1. Au2Sb3 (P63/mmc, No. 194), fixed Au2Bi3 cell: HISS calculated Eg 0.00 eV
2. NbW4Mo5 (P4/mmm): r2SCAN-L V/N 16.1 Å³/atom
3. Fe12GaGe3 (Imm2, No. 44), AFM, alternating (010) planes: SOGGA net magnetization 0.00 μB/atom
4. AgAlPbSe4 (I-4, No. 82): PET-OMAD-S (machine-learned potential) E_f -0.35 eV per atom
5. Ta3Ru3AgAl (Pmm2, No. 25): PET-MAD-S 1.6 (machine-learned potential) wavenumber of the lowest-lying optical phonon at the Brillouin zone centre (negative if imaginary) 78.92 1/cm
6. C4H12Br4FeP (F-43m, No. 216), (001)-plane biaxial strain: +1%: r2SCAN+D3(BJ) (remark: without LO-TO splitting) highest optical phonon frequency at Γ 3135 1/cm
7. Ti5WRu4 (P4/mmm), at 2 GPa: vdW-DF3-opt1 mean density of states in a window of roughly ±0.2 eV centred on EF 0.482 states/eV per atom
8. C24H16 (P21, No. 4): rVV10 conduction-band effective mass 3.57 m_0
9. La2Te2S (R-3m, No. 166), (0001)-plane biaxial strain: -3%: HSE06+D3 V/N 34.2 Å³/atom
10. Co4P4Se3S (R3, No. 146), (11-20)-plane biaxial strain: +3%: SCAN0 calculated Eg 2.49 eV
11. Ni3CuInBi (P-6m2, No. 187): GGA-PBEsol V/N 14.6 Å³/atom
12. C14H4Br10 (P-1, No. 2): HSE06+D3 calculated Eg 3.72 eV
13. Y3PbC (Pm-3m, No. 221), (110)-plane biaxial strain: +0.8%: MS2 calculated Eg 0.00 eV
14. MgCr3VS8 (R3m, No. 160): HSE06 hybrid DFT net magnetization 0.69 μB/atom
15. Sr2Bi2O2Se3 (C2/m, No. 12), under 6 GPa pressure: GGA-PBEsol V/N 21.7 Å³/atom [observed: Sr2Bi2O2Se3 (P21/c) at ambient pressure: volume = 24.33 Å³/atom (295 K, diffraction)]
16. Ag6In2SnSb (P-6m2, No. 187): r2SCAN meta-GGA E_f 0.10 eV per atom
17. Mo3Re5 (P4/mmm, No. 123), fixed Mo3Cr5 cell: GGA-PBEsol average nearest-neighbor distance 2.545 Å, Re-site bond distance averaged over the first neighbor shell 2.700 Å
18. CaMg2As2O8 (R-3, No. 148): SevenNet-0 (machine-learned potential) V/N 12.2 Å³/atom
19. Hf8NiCo3 (P4/mmm, No. 123), ε_biax = +2.25% in the (001) plane, all other strains zero: r2SCAN meta-GGA calculated Eg 0.00 eV
20. SrCaS4 (C2/m, No. 12): GGA-PBEsol θD from elastic constants 234.0 K
21. Cu3AgZn2Si2S8 (C2, No. 5): r2SCAN meta-GGA V/N 18.6 Å³/atom
22. C16H4F6P2Se2 (P-1): r2SCAN+D3(BJ) directional harmonic mean hole mass ⟨1/mh*⟩⁻¹ 2.349 m_0
23. Hg6S5Se (P31m, No. 157): PET-OMat-S (machine-learned potential) E_f -0.13 eV per atom
24. Pt3Al (Pm-3m), +1.6% biaxial strain in the (110) plane: PBEsol+SOC mean density of states in a window of roughly ±0.2 eV centred on EF 0.672 states/eV per atom, Fermi velocity averaged over the Fermi surface 3.484 10⁵ m/s
25. C15 PuNi2: r2SCAN meta-GGA mean density of states in a window of roughly ±0.2 eV centred on EF 1.409 states/eV per atom, spin polarization near the Fermi level 67.62 %, highest spin magnetic moment among all atomic sites 4.886 μB
26. NbW4Mo2 (Cm): SevenNet-0 (machine-learned potential) V/N 16.4 Å³/atom
27. In3TiSn2N2 (P3m1, No. 156): r2SCAN+SOC mean density of states in a window of roughly ±0.2 eV centred on EF 0.397 states/eV per atom
28. Ba4ZrSn2RuO12 (R-3m, No. 166): GGA-PBEsol V/N 14.8 Å³/atom
29. OsO4 (C2/c, No. 15), under 1.5 GPa pressure: HLE17 median optical transition energy 5.042 eV
30. Zr4FeNiSb2 (Pm, No. 6): GGA-PBEsol V/N 19.3 Å³/atom
31. Ga5H9 (I4mm, No. 107): HSE06+D3(BJ) calculated Eg 3.15 eV
32. C5H7N11O6 (P-1, No. 2), under 1 GPa pressure: optB88-vdW (remark: doubtful) directional harmonic mean hole mass ⟨1/mh*⟩⁻¹ 8.638 m_0